First-principles data

Zr5Pt2Cu3In3Sn2 (space group C2) was studied in r²SCAN+rVV10, where its bulk elastic modulus equals 124 GPa. Within r²SCANh, Cu₃AsS₄ (space group I4̄2m, no. 121) is found to have a cell volume per atom of 18.1 Å³ per atom. As measured, Cu3AsS4 (Pmn21) has a volume of 18.46 Å³/atom (diffraction). NaTa₁₁B₄Bi₂ (space group Pmmn, no. 59) was studied in DFT-r2SCAN, where its formation energy equals -0.40 eV per atom. The (011) facet of Ca₄As₂O (space group Pnma, no. 62) was studied in r²SCAN+rVV10, where its E_vac − E_VBM equals 3.29 eV. Within DFT-r2SCAN, Ga₂Al₄O₉ (space group P3̄c1, no. 165) is found to have a formation energy of -2.89 eV per atom. Within DFT-r2SCAN, SrCa₃O₄ (space group Cmmm, no. 65) is found to have a STH binding energy of 0.31 eV and a hole polaron level above the VBM of 1.09 eV. PdSnTe₃ (space group Pnma, no. 62) was studied in r²SCAN+rVV10, where its cell volume per atom equals 27.7 Å³ per atom. Within RPBE, the (001) surface of Cu2As (space group P4/nmm) (slab: large) is found to have a hydrogen adsorption energy calculated with the RPBE functional of 0.31 eV, a CO adsorption energy using the revised PBE functional of Hammer, Hansen and Nørskov of -0.58 eV and a RPBE adsorption energy of H relative to that of CO of 0.88 eV. Within r²SCAN+rVV10, In4Se5S (space group C2/m) is found to have a density of 5.88 g/cc and a cohesive energy of 3.35 eV per atom. The (110) facet of GaAlN₂ (space group Pna2₁, no. 33) was studied in r²SCAN+rVV10, where its E_surf equals 2.40 J/m^2. CsSc₁₃Ti₆S₃₂ (space group P2/m, no. 10) was studied in r²SCAN+rVV10, where its theoretical smallest direct band-gap energy Eg,dir equals 1.14 eV. Hf₄SiN₂ (space group Cmcm, no. 63) was studied in DFT-r2SCAN, where its total magnetic moment per atom equals 0.00 μ_B/atom. Within DFT-r2SCAN, AgCr₂O₄ (space group Fd3̄m, no. 227) is found to have a cell volume per atom of 11.2 Å³ per atom. Al₂Si₇C₇N₂ (space group P3m1, no. 156) was studied in r²SCAN+rVV10, where its cell volume per atom equals 10.3 Å³ per atom. Within DFT-r2SCAN, MoSn₁₅Ge₁₆Si₃₁Br (space group P1, no. 1) is found to have a maximum on-site magnetic moment of 2.08 μB, a μ0M of 0.00 T and a FM stabilisation energy against the most favourable competing order of -9 meV per magnetic atom. TiBe₂C₂ (space group P3̄m1, no. 164) was studied in DFT-r2SCAN, where its bulk elastic modulus equals 233 GPa. Within DFT-r2SCAN, Sc₃MgB₄H (space group P3m1, no. 156) is found to have a formation energy of -0.68 eV per atom. The (100) facet of TaI₃Br (space group C2/m, no. 12) was studied in DFT-r2SCAN, where its E_surf equals 0.04 J/m^2. Tm₆ZnSb₂ (space group P6̄2m, no. 189) was studied in DFT-PBEsol, where its cell volume per atom equals 25.3 Å³ per atom. Li2CdSiS4 (space group I-42m) was studied in r²SCAN+rVV10, where its cell volume per atom equals 18.9 Å³ per atom. The (331) facet of NiPtBe₂ (space group Fm3̄m, no. 225) (no spin) was studied in DFT-r2SCAN, where its electron work function equals 4.99 eV. Within r²SCAN+rVV10, GdIn23As8Se24 (space group Cm) is found to have a cell volume per atom of 29.3 Å³ per atom. SrCaHf₂O₆ (space group P2₁/m, no. 11) was studied in r²SCAN+rVV10, where its formation energy equals -3.70 eV per atom. Within DFT-r2SCAN, the (110) facet of MgSb₂O₆ (space group P4₂/mnm, no. 136) is found to have an E_surf of 1.40 J/m^2.